First-principles data

[rigid-ion Morse (force field)] 2H-copper aluminum dioxide in P6₃/mmc, +0.8% biaxial strain in the (10-10) plane (remark: without LO-TO splitting): highest Γ-point phonon frequency = 942 cm^-1; vs observed: unstrained CuAlO2 (delafossite, R-3m): highest zone-centre phonon = 767 cm⁻¹ (powder, Raman spectroscopy)
[DFT-HSE06] AgNi₅ in P4/mmm, on the lattice of Pd5Ag (remark: doubtful: a control may not isolate what it is meant to, or may not be quite as described; without LO-TO splitting): highest Γ-point phonon frequency = 227 cm^-1
[DFT (LDA)] CsIrSe2 in P63/mmc (remark: without LO-TO splitting): highest Γ-point phonon frequency = 223 cm^-1
[DFT-PBEsol] AgCa₂LiI₆ in R3 (remark: without LO-TO splitting): highest Γ-point phonon frequency = 218 cm^-1
[MACE-MPA-0 (machine-learned potential)] HIrSSe in R3m (remark: without LO-TO splitting): highest Γ-point phonon frequency = 2180 cm^-1
[DFT-r2SCAN] beta-zirconium monosilicide in Cmcm (remark: without LO-TO splitting): highest Γ-point phonon frequency = 400 cm^-1
[DFT-PBEsol] CaZn in Pm-3m (remark: without LO-TO splitting): highest Γ-point phonon frequency = 166 cm^-1
[DFT-HSE06] Mg2GeSiAs4 in I-4 (remark: without LO-TO splitting): highest Γ-point phonon frequency = 393 cm^-1